Calculated properties

We ran DFT-r2SCAN on KLaIn2Cl6 in R3, rhombohedral and found that its lowest optical phonon frequency at Γ (imaginary shown as negative) is 35.90 cm^-1. When Sb2O3 (Fd-3m) at ambient pressure is measured, the volume is 17.10 Å³/atom (diffraction). We ran MS-B86bl on Sb2O3 in P6_3mc, hexagonal (external pressure of 8 GPa) and found that its mean atomic volume is 13.0 A^3/atom. When Fe4GaAl5 in P4/mmm (spins alternating (110) planes) is calculated with DFT-PBEsol, the mean atomic volume is 12.2 A^3/atom. When Sc2InGaO6 in R3 (+1.5% uniaxial strain along [11-20]) is calculated with DFT-PBEsol, the theoretical lowest direct bandgap is 3.199 eV. When MgZn3Se4 in P3m1 (on the lattice of MgZn3S4) is calculated with HSE06@PBE, the theoretical band-gap energy is 3.24 eV. We ran DFT-r2SCAN on Pb5S6 in C2/m and found that its mean density of states in a window of roughly ±0.4 eV centred on E_F is 0.486 states/eV per atom. Measurements on unstrained BP (zincblende, F-43m) find an electron mass of 0.67 m_e (300 K). We ran DFT-HSE06 on BP in P63/mmc (+1.5% biaxial strain in the (0001) plane, other dimensions held) and found that its CBM effective mass is 0.45 m₀. We ran DFT (LDA) on rhombohedral S in R-3 and found that its 50th-percentile optical transition energy is 5.693 eV. We ran AM05 on MgZnSiO4 in Cm and found that its directional harmonic mean hole mass ⟨1/m_h*⟩⁻¹ is 1.692 m₀. When Sr2ScTaO6 in P4/mmm is calculated with mBJ, the theoretical band-gap energy is 2.59 eV. We ran PET-OMat-S (machine-learned potential) on Pd2Pt13 in P-1, triclinic and found that its B_0 is 237 GPa. When Cu2Pd5 in C2/m, monoclinic is calculated with DFT-r2SCAN, the average distance from the Cu site to its 12 nearest neighbors is 2.697 Å. We ran PBEsol+DMFT on CoPt2Ni3 in Pmmm, orthorhombic (external pressure of 4 GPa) and found that its largest screened d-shell local moment in the paramagnetic phase is 1.371 Bohr magnetons, its largest equal-time local magnetic moment of any d shell is 1.811 Bohr magnetons and its quasiparticle mass renormalization is 2.469. We ran DFT (LDA) on delta′-Ti2N (+2.4% uniaxial deformation along [001]) and found that its mean density of states in a window of roughly ±0.2 eV centred on E_F is 0.416 states/eV per atom. We ran optPBE-vdW on PtNiCuAl in Pmmm, orthorhombic and found that its lowest optical phonon frequency at Γ (imaginary shown as negative) is 115.2 cm^-1. We ran SevenNet-l3i5+D3(BJ) (machine-learned potential) on cubic Mg2Ge (ε_biax = -1% in the (111) plane) and found that its energy difference ΔE with respect to the unstrained lattice is 1.281 meV atom⁻¹ and its mean in-plane normal stress in the tension-positive convention is -0.993 GPa. When SrVSb2 in R-3m (on the lattice of SrZrSb2) is calculated with rVV10, the magnetic moment is 0.39 Bohr magnetons per atom. We ran vdW-DF-C09 on BaSn2O3 in C2/c, monoclinic (external pressure of 0.5 GPa) and found that its theoretical lowest direct bandgap is 1.553 eV. We ran DFT-r2SCAN on a sheet of TaS2 and found that its unit-cell edge length a is 3.338 Å, its mean nearest-neighbour distance is 2.473 Å, its thickness d from the bottommost to the topmost atom is 3.100 Å, its shortest Ta nearest-neighbour distance is 2.473 Å and its longest Ta–X distance (X = first-shell neighbor) is 2.473 Å. When PbAl2S4 in I422, tetragonal is calculated with vdW-DF2, the elastic stiffness c33 is 106.7 GPa, the elastic stiffness c44 is 19.13 GPa, the ν_H is 0.281, the polycrystalline P-wave velocity is 4.095 km/s, the S-wave velocity of the polycrystalline material is 2.258 km/s and the Debye characteristic temperature from elastic data is 254.9 K. We ran DFT-PBEsol on MgCd3Zn2S6 in P3m1, trigonal and found that its theoretical band-gap energy is 1.37 eV. When Nb4Mo3Co2 in P-3m1, trigonal is calculated with DFT-r2SCAN, the D_calc is 9.083 g/cm3, the mean nearest-neighbour distance is 2.689 Å, the unit-cell edge length a is 4.455 Å, the lattice constant c is 8.268 Å and the average distance from the Co site to its 8 nearest neighbors is 2.723 Å. We ran rev-vdW-DF2 on SbAlPAs in R3m, rhombohedral and found that its E_form is 0.08 eV per atom. We ran DFT-HSE06 on V2AgO6 in P-1, triclinic (external pressure of 4 GPa) (remark: doubtful: the run may have ended in a false, metastable or unconverged electronic or spin state) and found that its magnetic moment is 0.03 Bohr magnetons per atom.